Computed values

r2SCAN meta-GGA gives YGaP2 (P-4m2) an elastic constant C44 of -6.63 GPa.

DFT-LDA predicts that Hg4Se3Te (P3m1, #156) has an elastic constant C44 of 11.88 GPa, a Poisson's ratio (Hill average) of 0.380, a longitudinal speed of sound in a polycrystal of 2.958 km/s, a transverse speed of sound in a polycrystal of 1.302 km/s and an elastic Debye temperature of 141.6 K.

Experimentally, Mo (Im-3m) has a C44 of 110 GPa (bcc), a Poisson's ratio of 0.293 (bcc), a longitudinal speed of sound of 6250 m/s, or 6.25 km/s (bcc), a transverse speed of sound of 3.4 km/s (293 K) and a Debye temperature of 380 K (approximate value). DFT (PBEsol) gives bcc Mo an elastic constant C44 of 105.8 GPa, a Poisson's ratio (Hill average) of 0.305, a longitudinal speed of sound in a polycrystal of 6.553 km/s, a transverse speed of sound in a polycrystal of 3.468 km/s and an elastic Debye temperature of 464.4 K.

RPBE gives Zn3Hf (Pm-3m, #221) an elastic constant C44 of 68.43 GPa, a Poisson's ratio (Hill average) of 0.313, a longitudinal speed of sound in a polycrystal of 3.993 km/s, a transverse speed of sound in a polycrystal of 2.082 km/s and an elastic Debye temperature of 269.7 K.

PET-OMAD-S (machine-learned potential) predicts that CdBe4S5 (R3m) has an elastic constant C44 of 37.60 GPa.

PET-OMat-S (machine-learned potential) predicts that Ni2RuSi6 (I4/mmm, #139) has an elastic constant C44 of 47.90 GPa, a Poisson's ratio (Hill average) of 0.392, a longitudinal speed of sound in a polycrystal of 6.292 km/s, a transverse speed of sound in a polycrystal of 2.654 km/s and an elastic Debye temperature of 371.2 K.

In experiments on CdSe (P63mc), the Poisson's ratio is 0.37, the longitudinal speed of sound is 3.63 km/s, the transverse speed of sound is 1.622 km/s (polycrystal, 295 K, ultrasonic pulse-echo) and the Debye temperature is 181 K. PET-OMAD-S+D3(BJ) (machine-learned potential) gives CdSe (P3_221, #154) (remark: doubtful) an elastic constant C44 of 43.27 GPa, a Poisson's ratio (Hill average) of 0.319, a longitudinal speed of sound in a polycrystal of 4.101 km/s, a transverse speed of sound in a polycrystal of 2.116 km/s and an elastic Debye temperature of 253.6 K.

rVV10 predicts that Zr2SSe2Te (P3m1, #156) has an elastic constant C44 of 5.23 GPa.

Measurements on Ru (P63/mmc) find a C44 of 180.6 GPa (hcp), a Poisson's ratio of 0.25 (hcp), a longitudinal speed of sound of 6530 m/s (hcp, 293 K), a transverse speed of sound of 3740 m/s (hcp) and a Debye temperature of 600 K (0 K). GFN1-xTB (tight binding) gives hcp Ru (P63/mmc) an elastic constant C44 of 135.1 GPa, a Poisson's ratio (Hill average) of 0.221, a longitudinal speed of sound in a polycrystal of 5.892 km/s, a transverse speed of sound in a polycrystal of 3.527 km/s and an elastic Debye temperature of 481.4 K.

PET-OMat-S (machine-learned potential) predicts that Al3As2Sb (P3m1, #156) has an elastic constant C44 of 30.28 GPa, a Poisson's ratio (Hill average) of 0.258, a Vickers hardness (empirical estimate) of 5.128 GPa, a longitudinal speed of sound in a polycrystal of 5.239 km/s, a transverse speed of sound in a polycrystal of 2.990 km/s and an elastic Debye temperature of 335.3 K.

SevenNet-l3i5+D3(BJ) (machine-learned potential) gives GaAlAs2 (P3m1) an elastic constant C44 of 22.51 GPa, a Poisson's ratio (Hill average) of 0.319, a Vickers hardness (empirical estimate) of 4.183 GPa, a longitudinal speed of sound in a polycrystal of 4.824 km/s, a transverse speed of sound in a polycrystal of 2.487 km/s and an elastic Debye temperature of 292.2 K.

SevenNet-l3i5 (machine-learned potential) gives WGaN2 (P6_3/mmc, #194) an elastic constant C44 of 25.10 GPa, a highest zone-centre vibration of the computed cell of 653.9 cm⁻¹, a Poisson's ratio (Hill average) of 0.437, a longitudinal speed of sound in a polycrystal of 6.943 km/s, a transverse speed of sound in a polycrystal of 2.318 km/s and an elastic Debye temperature of 356.7 K.

r2SCAN meta-GGA gives L12 GaPt3 (Pm-3m, #221) an elastic constant C44 of 102.8 GPa, a Poisson's ratio (Hill average) of 0.337, a longitudinal speed of sound in a polycrystal of 4.429 km/s, a transverse speed of sound in a polycrystal of 2.196 km/s and an elastic Debye temperature of 298.0 K.

MACE-MPA-0 (machine-learned potential) predicts that NiMnY2O6 (P-6m2, #187) has an elastic constant C44 of 80.33 GPa.

PET-OMat-S (machine-learned potential) gives Sn3CGe2 (P3m1) an elastic constant C44 of 26.95 GPa, a Poisson's ratio (Hill average) of 0.275, a Vickers hardness (empirical estimate) of 4.208 GPa, a longitudinal speed of sound in a polycrystal of 4.003 km/s, a transverse speed of sound in a polycrystal of 2.229 km/s and an elastic Debye temperature of 251.6 K.

PBE+D3 gives ZnHgBa2O4 (P4/mmm, #123) an elastic constant C44 of 3.14 GPa, a Poisson's ratio (Hill average) of 0.358, a longitudinal speed of sound in a polycrystal of 3.326 km/s, a transverse speed of sound in a polycrystal of 1.564 km/s and an elastic Debye temperature of 196.8 K.